BeCdSeS [Pmm2, No. 25], neutral S vacancy, 32-atom simulation cell | DFT (PBEsol) | largest shift of a host atom: 0.642 Å
Zn<sub>3</sub>SSe<sub>2</sub> [P3m1, No. 156], As incorporated on the S sublattice, 1 of 4 replaced | HSE06 hybrid DFT (remark: doubtful: the moment doesn't fit the electron count, so bands are partly filled on this k-mesh) | calculated widest gap near the Fermi level: 2.196 eV | calculated gap between filled and empty levels: 0.000 eV | net spin moment of the cell: 0.501 μB | largest spin moment on one atom: 0.118 μB
InGa<sub>2</sub>Al<sub>3</sub>N<sub>6</sub> [P3m1, No. 156], Pb incorporated on the Al sublattice (site 1 of 3), 1 of 9 replaced | DFT (PBEsol) | substitution energy: 5.6 eV
Ge<sub>3</sub>Sn [P3m1, No. 156] | RPBE (remark: doubtful) | density of states within about 0.4 eV of the Fermi level: 0.130 states/eV per atom
CdPSe3 [R-3], sheet, 2 layers | LAK | calculated band gap: 2.1 eV; vs experiment: bulk CdPSe3 (rhombohedral, R-3): band gap = 2.28 eV
Ge<sub>3</sub>Si [Pmn2<sub>1</sub>, No. 31] | r2SCAN meta-GGA | formation energy: 0.0 eV per atom
Cs2HfCl6 [Fm-3m], (110) surface, 10.9 Å film | MACE-MPA-0 (machine-learned potential) | surface energy: 0.1 J/m²
LaOI (lanthanum oxyiodide) [P4/nmm, No. 129], neutral O vacancy, 24-atom simulation cell | DFT (PBE) | calculated widest gap near the Fermi level: 2.420 eV | calculated gap between filled and empty levels: 0.836 eV; vs experiment: undoped LaOI (P4/nmm): band gap = 4.82 eV (powder, diffuse reflectance)
WS3 [P4/ncc] | r2SCAN meta-GGA (remark: doubtful: it includes the strain energy of another functional's geometry) | formation energy: -0.4 eV per atom
In<sub>4</sub>AlGaP<sub>4</sub>As<sub>2</sub> [P2, No. 3], S incorporated on the As sublattice, 1 of 4 replaced | revPBE (remark: doubtful: it includes the strain energy of another functional's geometry) | substitution energy: 0.0 eV
(100) Ag<sub>2</sub>NiSn surface [P4/nmm, No. 129], 4.2 Å thin film | SevenNet-0 (machine-learned potential) | surface energy: 0.9 J/m²
GeSi<sub>15</sub> [Cm, No. 8], neutral Si vacancy (site 12 of 15), 48-atom simulation cell | DFT (PBEsol) (remark: doubtful: the moment doesn't fit the electron count, so bands are partly filled on this k-mesh) | net spin moment of the cell: 0.750 μB | largest spin moment on one atom: 0.114 μB
VSi<sub>2</sub> (vanadium disilicide), thin (0001)-oriented layer, approximately 8 Å thick, with Ta on the outermost V sites | revPBE | density of states within about 0.2 eV of the Fermi level: 0.699 states/eV per atom
(0001) MoSn<sub>2</sub> surface [P6<sub>2</sub>22, No. 180], 9.8 Å thin film | HSEsol (remark: doubtful) | work function: 4.0 eV
HfTa<sub>3</sub>Se<sub>3</sub>O<sub>5</sub> [Pmm2, No. 25] | DFT (PBEsol) | formation energy: -1.9 eV per atom
(001) CrB-type tantalum monoboride surface, 9.4 Å thin film | DFT (PBE) (remark: doubtful: it includes the strain energy of another functional's geometry) | surface energy: 3.5 J/m²
(010) Hf<sub>4</sub>CN surface [Cmmm, No. 65], 11.4 Å thin film | r²SCAN+rVV10 | work function: 3.6 eV
HfTi<sub>2</sub>VO<sub>8</sub> [P-1, No. 2] | PET-OMat-S (machine-learned potential) | shear modulus (Hill average): 105.9 GPa | Young's modulus (Hill average): 271.4 GPa | highest zone-centre vibration of the computed cell: 767.2 cm⁻¹ | energy of mixing from Ti3VO8 and Hf3VO8 in the C2/m structure: 8.013 meV/atom | Poisson's ratio (Hill average): 0.281 | longitudinal speed of sound in a polycrystal: 7.854 km/s
CdTeMoO<sub>6</sub> [P-42<sub>1</sub>m, No. 113], two-dimensional (2D) nanosheet, number of layers: 1 | PBE+D3(BJ) | cleavage energy: 0.5 J/m²
In2Te2S [Cm], Si substituting for In (next to 1 S and 3 Te), 1 in 12 | PET-OMAD-S (machine-learned potential) | substitution energy: 0.9 eV
monoclinic cobalt monogermanide | SevenNet-l3i5 (machine-learned potential) | formation energy: -0.3 eV per atom
Nb<sub>4</sub>W<sub>2</sub>TaMo<sub>3</sub> [Amm2, No. 38] | PET-OMat-S (machine-learned potential) | bulk modulus: 216 GPa
Li4RhH4 [I4/m], neutral H vacancy, 36-atom cell, from the pure elements | DFT (PBEsol) | formation energy: 1.0 eV
InVC<sub>2</sub> [R3m, No. 160], neutral F at an interstitial site, 28-atom simulation cell | DFT (PBEsol) | largest shift of a host atom: 0.276 Å